Calculated properties

| Crystal | Symmetry | Case | Method | Remark | Result | expt. |
|---|---|---|---|---|---|---|
| Hf3S5Te | P3m1 | biaxial ε_∥ = +2.4%, (0001) plane | r2SCAN+D3(BJ) | - | unit-cell edge length a 3.755 Å; c-axis lattice parameter 17.93 Å; ρ 6.243 g/cm3; mean distance to the closest neighbouring atom 2.591 Å; d_min(S–first shell) 2.525 Å; d_max from S to its first coordination shell 2.568 Å | - |
| Sr2La2NiW2O12 | R-3m | at 20 GPa | r²SCAN | - | unit-cell edge length a 5.384 Å; c-axis lattice parameter 25.57 Å; ρ 8.316 g/cm3; mean distance to the closest neighbouring atom 2.013 Å; d_min(O–first shell) 1.825 Å; d_max from O to its first coordination shell 1.965 Å | - |
| 1T-Se2V | - | pressurized to 0.5 GPa | r2SCAN+D3(BJ) | - | unit-cell edge length a 3.395 Å; c-axis lattice parameter 6.023 Å; ρ 5.771 g/cm3; mean distance to the closest neighbouring atom 2.486 Å | Se2V (C6, P-3m1) at ambient pressure: a = 3.356, c = 6.15 Å |
| CSe2 | P42/mnm | - | r2SCAN+D3(BJ) | doubtful | unit-cell edge length a 5.778 Å; c-axis lattice parameter 5.561 Å | - |
| Nb2Se3 | P21/m | +2.4% biaxial strain in the (100) plane | r²SCAN | - | unit-cell edge length a 6.537 Å; cell parameter along the b axis 3.554 Å; c-axis lattice parameter 9.506 Å; ρ 6.582 g/cm3; mean distance to the closest neighbouring atom 2.584 Å; d_min(Se–first shell) 2.516 Å | Nb2Se3 (P21/m): a = 6.503, b = 3.434, c = 9.215 Å (diffraction, on the paper's own axes); unstrained Nb2Se3 (Mo2S3 type, P21/m): density 7.012 g/cm³ (X-ray density, X-ray diffraction) |
| C34H30N4S2 | P-1 | - | r2SCAN+D3(BJ) | - | unit-cell edge length a 4.527 Å; cell parameter along the b axis 9.112 Å; c-axis lattice parameter 16.89 Å; ρ 1.379 g/cm3; mean distance to the closest neighbouring atom 1.175 Å; d_min(H–first shell) 1.080 Å | - |
| Co7Ir5 | P3m1 | - | PBEsol | not the ground state | unit-cell edge length a 2.627 Å; c-axis lattice parameter 24.50 Å; ρ 15.58 g/cm3; mean distance to the closest neighbouring atom 2.503 Å | - |
| K2O5Sn2 | C2/m | - | r²SCAN | - | unit-cell edge length a 11.84 Å; cell parameter along the b axis 3.907 Å; c-axis lattice parameter 7.034 Å; ρ 4.078 g/cm3; mean distance to the closest neighbouring atom 2.110 Å; lattice parameter β (conventional cell) 97.88 ° | - |
| Fe2PdPtTe8 | C2/m | biaxial ε_∥ = +1%, (001) plane | PBEsol | - | unit-cell edge length a 10.70 Å; cell parameter along the b axis 7.806 Å; c-axis lattice parameter 8.585 Å; ρ 8.446 g/cm3; mean distance to the closest neighbouring atom 2.579 Å; d_max from Te to its first coordination shell 2.733 Å | - |
| MnPTa | Pnma | - | PBE | - | unit-cell edge length a 6.072 Å; cell parameter along the b axis 3.660 Å; c-axis lattice parameter 7.006 Å | a = 6.132, b = 3.557, c = 7.167 Å (single crystal, 293 K, single-crystal X-ray diffraction, on the paper's own axes) |
| N | P-1 | - | rev-vdW-DF2 | doubtful | unit-cell edge length a 4.000 Å; cell parameter along the b axis 4.003 Å | - |
| Cr2GeMo | Ama2 | pressurized to 3 GPa | r²SCAN | - | unit-cell edge length a 4.640 Å; cell parameter along the b axis 6.633 Å; c-axis lattice parameter 6.645 Å; ρ 8.853 g/cm3; mean distance to the closest neighbouring atom 2.385 Å; d_min(Cr–first shell) 2.320 Å | - |
| InGa7Se7S | P3m1 | +3% biaxial strain in the (0001) plane | r2SCAN+D3(BJ) | - | unit-cell edge length a 3.875 Å; c-axis lattice parameter 31.65 Å; ρ 4.791 g/cm3; mean distance to the closest neighbouring atom 2.481 Å; d_min(In–first shell) 2.609 Å; d_max from In to its first coordination shell 2.612 Å | - |
| Mn3Ni5 | Cmmm | -1% uniaxial strain along [010] | PBEsol | - | unit-cell edge length a 6.733 Å; cell parameter along the b axis 7.247 Å; c-axis lattice parameter 3.693 Å; ρ 8.446 g/cm3; mean distance to the closest neighbouring atom 2.447 Å; d_min(Ni–first shell) 2.429 Å | - |
| Sr4Mg5La | P4/mmm | - | r²SCAN | - | unit-cell edge length a 4.123 Å; c-axis lattice parameter 21.01 Å; ρ 2.840 g/cm3; mean distance to the closest neighbouring atom 3.571 Å | - |
| B2V3 | P4/mbm | - | r²SCAN | - | unit-cell edge length a 5.706 Å; c-axis lattice parameter 3.011 Å; ρ 5.910 g/cm3; mean distance to the closest neighbouring atom 2.083 Å; d_min(B–first shell) 1.787 Å; d_max from B to its first coordination shell 1.787 Å | a = 5.76, c = 3.04 Å (D5a), density 5.787 g/cm³ (X-ray density) |
| Cu2MgO3 | Pmmn | - | r²SCAN | - | unit-cell edge length a 4.027 Å; cell parameter along the b axis 9.331 Å; c-axis lattice parameter 3.163 Å; ρ 5.572 g/cm3; mean distance to the closest neighbouring atom 1.935 Å; d_min(Cu–first shell) 1.904 Å | a = 4, b = 9.35, c = 3.19 Å (diffraction, on the paper's own axes) |
| L12 Mn3Ge | Pm-3m | +0.8% biaxial strain in the (111) plane | r²SCAN | - | unit-cell edge length a 3.801 Å; ρ 7.183 g/cm3; mean distance to the closest neighbouring atom 2.677 Å; d_min(Ge–first shell) 2.677 Å; d_max from Ge to its first coordination shell 2.698 Å; out-of-plane strain ε_⊥ for the (111) orientation -0.348 % | unstrained Mn3Ge (Pm-3m): a = 3.802 Å (powder, X-ray Rietveld refinement) |
| ordered Ta0.5Nb0.5W0.5Mo0.5 | F-43m | - | r²SCAN | - | unit-cell edge length a 6.446 Å; ρ 13.73 g/cm3; mean distance to the closest neighbouring atom 2.791 Å; d_min(Ta–first shell) 2.791 Å; d_max from Ta to its first coordination shell 2.791 Å | Ta0.5Nb0.5W0.5Mo0.5 (bcc, Im-3m): density 13.75 g/cm³ (as-cast, near-equiatomic) |
| C7H5N | Pc | - | HSE06+D3 | - | unit-cell edge length a 3.879 Å; cell parameter along the b axis 5.917 Å; c-axis lattice parameter 12.07 Å; ρ 1.245 g/cm3; mean distance to the closest neighbouring atom 1.135 Å; lattice parameter β (conventional cell) 96.88 ° | a = 3.829, b = 6.033, c = 12.139 Å (single crystal, 135 K, single-crystal X-ray diffraction, on the paper's own axes) |
| FeIr4In3 | P4/mmm | -2.4% biaxial strain in the (001) plane | PBEsol | - | unit-cell edge length a 4.117 Å; c-axis lattice parameter 7.321 Å; ρ 15.64 g/cm3; mean distance to the closest neighbouring atom 2.726 Å; d_min(Ir–first shell) 2.697 Å; d_max from Ir to its first coordination shell 2.911 Å | - |
| BaO5SrY2 | P-1 | biaxial ε_∥ = -1.5%, (001) plane | r²SCAN | - | unit-cell edge length a 6.374 Å; cell parameter along the b axis 6.426 Å; c-axis lattice parameter 8.233 Å; ρ 5.418 g/cm3; mean distance to the closest neighbouring atom 2.308 Å; d_min(Y–first shell) 2.202 Å | - |
| BaVNiP2 | I-4m2 | -1% biaxial strain in the (001) plane | PBEsol | - | unit-cell edge length a 3.823 Å; c-axis lattice parameter 12.64 Å; ρ 5.554 g/cm3; mean distance to the closest neighbouring atom 2.493 Å; d_min(Ba–first shell) 3.303 Å; d_max from Ba to its first coordination shell 3.823 Å | - |
| Bi4Se7S | Cm | -1.6% uniaxial strain along [010] | r2SCAN+D3(BJ) | - | unit-cell edge length a 16.76 Å; cell parameter along the b axis 4.076 Å; c-axis lattice parameter 12.06 Å; ρ 7.233 g/cm3; mean distance to the closest neighbouring atom 2.587 Å; d_min(Se–first shell) 2.351 Å | - |